Calculated properties

NiAl6 in R-3, (10-10) surface, 10.5 Å film
functional: HSE
vacuum work function: 4.15 eV

Co3Ga2Ge2 in Immm, (1 0 0) slab, slab thickness = 3.9 Å
functional: optB88-vdW
vacuum work function: 4.90 eV

PdAu2Sn4 in C2/m, (1 1 0) slab, slab thickness = 11.7 Å
functional: r²SCAN
vacuum work function: 4.37 eV

SrNiSi2 in R3m, (11-20) slab, slab thickness = 9.7 Å
functional: HSE
vacuum work function: 3.36 eV

CaO4Cl2, neutral vacancy on the Ca sublattice (VCa) in a sheet, 28-atom host supercell
functional: TM
vacuum work function: 4.58 eV

MgRhIn2 in Cmcm, (0 0 1) slab, slab thickness = 4.2 Å
functional: DFT-LDA
remark: doubtful
vacuum work function: 3.65 eV

LuCuAs2 in P4/nmm, (100) surface, 3.8 Å film
functional: GGA-PBEsol
remark: doubtful
vacuum work function: 4.40 eV

β-Nb2C in P-31m, (11-20) surface, 8.1 Å film
functional: GGA-PBEsol
vacuum work function: 3.39 eV

Sc2MoSi2 in P4/mbm, (1 0 0) slab, slab thickness = 6.7 Å
functional: r²SCAN
vacuum work function: 3.69 eV

Ti3Cu2Ga in P4/mmm, (110) surface, 7.9 Å film
functional: GGA-PBEsol
vacuum work function: 4.02 eV

V4Al5 in I4/mmm, (001) surface, 3.5 Å film
functional: DFT-LDA
vacuum work function: 4.38 eV

Pt5Zn4Ga in P4/mmm, (1 0 1) slab, slab thickness = 8.4 Å
functional: HSE
remark: doubtful: the cells may differ in a second way, such as a distortion that only some of them made, so their differences needn't come from the stated change
vacuum work function: 4.86 eV

SrRh2Sn2 in I4/mmm, (1 0 1) slab, slab thickness = 8.2 Å
functional: DFT-LDA
vacuum work function: 3.95 eV

Ag8Cu in P-1, (1 0 0) slab, slab thickness = 9.4 Å
functional: HSE
vacuum work function: 4.04 eV

In5Ge in Cmmm, (010) surface, 8.2 Å film
functional: HSE03
remark: doubtful
vacuum work function: 3.91 eV

Hf3NbAl2 in P-3m1, (10-10) surface, 8.3 Å film
functional: r²SCAN
vacuum work function: 3.84 eV

Z phase (NbCrN), (1 0 1) slab, slab thickness = 11.1 Å
functional: HSE
vacuum work function: 4.10 eV

B2 OsAl, (1 1 0) slab, slab thickness = 8.5 Å
functional: optB88-vdW
vacuum work function: 5.10 eV

Ta4Ru3Al in P4/mmm, (1 1 0) slab, slab thickness = 4.2 Å
functional: r2SCAN+D3(BJ)-ATM
vacuum work function: 4.33 eV

MnP-type IrSi in Pnma, (010) surface, 4.9 Å film
functional: vdW-DF3-opt1
vacuum work function: 5.21 eV
experiment: IrSi (Pnma): work function 5.08 eV (photoemission in UHV)

Mn2PtPd in Pmmm, (1 1 0) slab, slab thickness = 6.6 Å
functional: GGA-PBEsol
remark: not the ground state
vacuum work function: 4.69 eV

VMoO5 in Cm, (0 1 0) slab, slab thickness = 5.6 Å
functional: BLYP
vacuum work function: 5.14 eV

HfPo in P63/mmc, (10-10) surface, 12.8 Å film
functional: r2SCAN+SOC
remark: doubtful: the cells may differ in a second way, such as a distortion that only some of them made, so their differences needn't come from the stated change
vacuum work function: 3.55 eV

ScHf2Zn9, (100)-oriented slab, approximately 8 Å thick, indexed in the unit cell of the ordered structure
functional: HISS
vacuum work function: 4.08 eV